Simulation summary

## In3P2As (P3m1), (11-20) surface, 4.3 Å film
HSE06@PBE results
calculated smallest direct gap: 2.341 eV

## A7 Sb, (11-20) facet, 6.6 Å film
PBEsol+D3(BJ) results
calculated smallest direct gap: 0.478 eV

## rhombohedral SnGeSeTe (R3m)
HSE06 results
calculated smallest direct gap: 0.373 eV

## trigonal Ga2NP (P3m1), (11-20) facet, 3.5 Å film
PBEsol results
calculated smallest direct gap: 2.280 eV

## monoclinic Pb3S2Se (C2/m), (100) facet, 6.4 Å film
HSE06 results
calculated smallest direct gap: 0.966 eV

## α-Ga2O3, (0001) facet, 9.0 Å film
PBE results
calculated smallest direct gap: 3.004 eV
observed: bulk Ga2O3 (corundum, R-3c): smallest direct gap = 5.32 eV

## 2H-WTe2 (P63/mmc), sheet, 3 layers
HSE06@PBE results
calculated smallest direct gap: 1.385 eV

## thortveitite-type Mg2As2O7 (C2/m), (110) surface, 10.2 Å film
PBEsol results
calculated smallest direct gap: 3.335 eV

## PbSnI6 (R3)
HSE03 results
calculated smallest direct gap: 1.173 eV

## trigonal Cd5MgS5Se (P31m), (10-10) facet, 12.4 Å film
HSE06@PBE results
calculated smallest direct gap: 2.689 eV

## ZnP2O6 (C2/c), (001) surface, 7.1 Å film
RPBE results
calculated smallest direct gap: 1.954 eV

## zinc blende CdS (F-43m), (110) facet, 12.6 Å film
HSE06@PBE results
calculated smallest direct gap: 2.332 eV
observed: bulk CdS (zincblende, F-43m): band gap = 2.4 eV (300 K, direct)

## rhombohedral MgNSe3 (R-3), 2D sheet, 1 layer
LDA results
remark: doubtful: the gap is so narrow that the bands may be crossed or inverted
calculated smallest direct gap: 0.559 eV

## CdZnO2 (P3m1), (11-20) surface, 10.1 Å film
PBEsol+D3(BJ) results
calculated smallest direct gap: 0.654 eV

## trigonal Ba2OS (P3m1), (11-20) facet, 9.2 Å film
HSE06@PBE results
calculated smallest direct gap: 3.076 eV

## beta-GaS (P63/mmc), sheet, 2 layers
HSE06@PBE results
calculated smallest direct gap: 3.102 eV
observed: bulk GaS (P63/mmc): smallest direct gap = 3.05 eV